First-principles data

Q: What does PBE give for K₂EuGeSe₅ (P2₁/c) (remark: it relaxed far from the starting structure)?
A: The unit cell dimension a is 11.948 Å, the b lattice parameter is 10.107 Å, the c lattice constant is 8.943 Å and the lattice parameter β is 89.82 degrees.

Q: What does r2SCAN give for CsCdAuS₂ (Cmme)?
A: The cohesive energy is 3.10 eV atom⁻¹.

Task: estimate the rev-vdW-DF2 result for bertrandite Be₄Si₂O₇(OH)₂.
Answer: atomic volume 8.9 Å³/atom
Experiment gives it a volume of 8.94 Å³/atom (diffraction).

Task: estimate the PBE0 result for CsNbB₂O₆ (Pmn2₁) (structure relaxed at the r²SCAN level).
Answer: calculated minimum direct energy gap 5.85 eV

Task: estimate the optB86b-vdW result for NbRh₃ (Pm3̄m).
Answer: unit cell dimension a 3.869 Å
When NbRh3 (Pm-3m) is measured, a = 3.857 Å (diffraction).

Q: What does HSEsol give for karelianite (V₂O₃)?
A: The bulk modulus B_0 is 240 GPa.
When it is measured, the bulk modulus is 175 GPa (karelianite, isothermal, high-pressure XRD).

Q: What does r²SCANh give for CuSCN (Pbca) (on the r2SCAN structure)?
A: The calculated minimum direct energy gap is 3.46 eV.
As measured, CuSCN (rhombohedral beta-CuSCN, R3m) has a smallest direct gap of 3.84 eV (film, UV-vis absorption).

Task: estimate the AM05 result for perovskite PrScO₃.
Answer: unit cell dimension a 5.783 Å, b lattice parameter 8.016 Å and c lattice constant 5.583 Å
Experimentally, PrScO3 (Pnma) has a = 5.78, b = 8.025, c = 5.608 Å (298 K, diffraction, on the paper's own axes).

Q: What does r²SCAN with independent particles and HSE06's gap, where absorption reaches 1 per μm give for tetragonal NdVO₄ (structure relaxed at the r²SCAN level) (remark: 4f levels left out)?
A: The calculated optical band gap energy is 4.82 eV.
Experiment gives it an optical gap of 3.72 eV (zircon, single crystal, 298 K, UV-vis absorption).

Q: What does optB86b-vdW give for 1T-TiTe₂ (P3̄m1)?
A: The heat of formation is -0.71 eV atom⁻¹.
When it is measured, the formation enthalpy is -50.9 kcal/mol.

Q: What does rev-vdW-DF2 give for BaHgSe₂ (Pmc2₁)?
A: The heat of formation is -1.18 eV atom⁻¹.

Q: What does r2SCAN give for Na₂SiO₃ (Cmc2₁)?
A: The calculated minimum direct energy gap is 4.97 eV.

Q: What does HSE06 with spin-orbit coupling give for B1 BaTe (geometry from r2SCAN plus rVV10 nonlocal correlation)?
A: The calculated E_gap is 2.01 eV.

Q: What does LAK give for rock-salt EuTe?
A: The atomic volume is 37.2 Å³/atom.
As measured, it has a volume of 35.68 Å³/atom (diffraction).

Q: What does MS2 give for Cr₂GaC (P6₃/mmc) (remark: in its own antiferromagnetic order)?
A: The net spin moment is 0.00 Bohr magnetons per atom.

Task: estimate the vdW-DF-cx result for Lu₅Sn₃ (P6₃/mcm).
Answer: heat of formation -0.70 eV atom⁻¹